DFT results

HSEsol gives CsAgSnCl₆ in P312, #149 a theoretical energy band gap of 3.13 eV.
HSE gives MnFeB₃ in Cmcm, #63 a theoretical energy band gap of 0.00 eV.
v2-sregTM gives a (110) thin film of RuPtP (thickness ≈ 8 Å, Au substituted for the outermost Pt) a theoretical energy band gap of 0.00 eV.
HSE12 predicts that the (112̄0) facet of Ti₄SiC₂Sb in P6̄m2, #187 (film thickness 7.8 Å) has a theoretical energy band gap of 0.00 eV.
GGA-PBEsol predicts that Y₆SiTe₃Se₂ in C2/m, #12 has a theoretical energy band gap of 0.00 eV.
LAK predicts that Mg₂GaAl₂InO₈ in Cm, #8 has a theoretical energy band gap of 3.55 eV.
LDA gives Cd₆Zn₆S₉TeSe₂ in P31m, #157 a theoretical energy band gap of 0.75 eV.
HSE06+D3 predicts that an isolated sheet of beta-As₂Te₃ in R3̄m, #166 (2L) has a theoretical energy band gap of 0.72 eV. When bulk As2Te3 (amorphous) is measured, the optical gap is 0.82 eV (298 K, Tauc gap).
HSE predicts that the (10-10) surface of Zr3PtCu2Al3 in P-62m (11.4 Å film) has a theoretical energy band gap of 0.00 eV.
HSE gives the (11-20) surface of BaSiF6 in R-3m (7.2 Å film) a theoretical energy band gap of 9.17 eV.
HISS gives the (1 0 0) facet of MnFeGe in Pnma, #62 (film thickness 12.8 Å) a theoretical energy band gap of 0.00 eV.
HSE predicts that the (100) surface of Ba2MgS2I2 in I4/mmm (5.0 Å film) has a theoretical energy band gap of 3.88 eV.
HSE predicts that the (001) surface of ε1-Cu3Ge in Pmmn (13.5 Å film) has a theoretical energy band gap of 0.00 eV.
HSE gives the (110) surface of Pt4NiAg in P4/mmm (3.9 Å film) a theoretical energy band gap of 0.00 eV.
LDA predicts that Zr₂Rh₂InGa in Amm2, #38 has a theoretical energy band gap of 0.00 eV.
HSE gives a (100) thin film of LaVO₃ (thickness ≈ 8 Å) (remark: not the ground state; doubtful) a theoretical energy band gap of 2.04 eV.
HSE gives ZnCd₄SeSTe₃ in Cm, #8 a theoretical energy band gap of 1.16 eV.
HSE predicts that LiNbO3-type LiReO₃ has a theoretical energy band gap of 0.00 eV.
HSE gives the (101̄0) facet of Mg₇In₂ in P3̄1m, #162 (film thickness 9.5 Å) a theoretical energy band gap of 0.00 eV.
HISS+SOC predicts that the (0 0 1) facet of CuSn₂ in Pnma, #62 (film thickness 11.7 Å) has a theoretical energy band gap of 0.00 eV.
BLYP predicts that the (1 1 0) facet of HfPd₂Au in P4/mmm, #123 (film thickness 12.1 Å) has a theoretical energy band gap of 0.00 eV.
LDA gives PbCu₂O₃ in Cmmm, #65 a theoretical energy band gap of 0.00 eV.
HSE predicts that a (100) thin film of MnCoSn₄ (thickness ≈ 10 Å, Al substituted for the outermost Sn) has a theoretical energy band gap of 0.00 eV.
HSEsol+SOC gives a (0001) thin film of Ni₂AgIn₂ (film thickness ~10 Å, plane indexed on the ordered lattice, Al replacing the outermost In atoms) a theoretical energy band gap of 0.00 eV.
PBE0 gives SnPbSeTe in C2, #5 a theoretical energy band gap of 0.98 eV.
r2SCAN+rVV10 gives VMnRuCo in F4̄3m, #216 a theoretical energy band gap of 0.00 eV.
HSEsol gives AgZnInS₃ in P1, #1 a theoretical energy band gap of 1.42 eV.
TM predicts that the (010) surface of LaO2 in Amm2 (7.4 Å film) has a theoretical energy band gap of 1.75 eV.
r²SCAN predicts that SrCuGa₂Al in I4̄m2, #119 has a theoretical energy band gap of 0.00 eV.
HSE predicts that the (1 0 0) facet of CdAs₂ in Pna2₁, #33 (film thickness 10.3 Å) has a theoretical energy band gap of 1.66 eV. Experiment gives bulk CdAs2 (I4122) a band gap of 1.0 eV (298 K).
HSE gives the (112̄0) facet of Mg₃N₂ in R3̄c, #167 (film thickness 5.4 Å) a theoretical energy band gap of 1.02 eV. Measurements on bulk Mg3N2 (Ia-3) find a band gap of 2.8 eV.
r2SCAN+D3(BJ) gives B₇N₄P₃ in Cm, #8 a theoretical energy band gap of 0.71 eV.